First-principles data

[PBEsol] ScVTa2O8 (P2): cell volume per atom = 11.2 Å^3/atom
[PET-OMat-S (machine-learned potential)] Sr2Ni4Mg3Zn3 (P6/mmm): cell volume per atom = 18.9 Å^3/atom
[HSE06] wurtzite-stannite Cu2CdGeS4 (Pmn21), -1% biaxial strain in the (010) plane: cell volume per atom = 19.9 Å^3/atom; vs experimental value: unstrained Cu2CdGeS4 (Pmn21): volume 19.85 Å³/atom (diffraction)
[PBEsol] Cu3PTe4 (I-42m): cell volume per atom = 25.0 Å^3/atom
[r2SCAN+D3(BJ)] C3H5NTe2 (P-1): cell volume per atom = 15.1 Å^3/atom
[SevenNet-l3i5 (machine-learned potential)] UPtIn (P-62m), +4.5% biaxial strain in the (10-10) plane: cell volume per atom = 22.6 Å^3/atom
[PBEsol] CrAg3Se4 (P-43m): cell volume per atom = 28.0 Å^3/atom
[WC] L10 FePt (P4/mmm), at 2 GPa: cell volume per atom = 13.5 Å^3/atom; vs experimental value: FePt (P4/mmm) at ambient pressure: volume 13.70 Å³/atom (diffraction)
[PBEsol] VAu2 (Cmcm), +1.2% biaxial strain in the (010) plane: cell volume per atom = 16.3 Å^3/atom; vs experimental value: unstrained VAu2 (Cmcm): volume 15.93 Å³/atom (diffraction)
[PET-OMAD-S (machine-learned potential)] D024 TiPt3 (P63/mmc), (0001) biaxial strain, ε = -1%: cell volume per atom = 14.6 Å^3/atom; vs experimental value: unstrained TiPt3 (P-3m1): volume 14.61 Å³/atom (diffraction)
[PBEsol] Ga2Al4N3P3 (Cm): cell volume per atom = 15.0 Å^3/atom
[PBEsol] MgZn5O6 (C222), +1.6% biaxial strain in the (010) plane: cell volume per atom = 11.9 Å^3/atom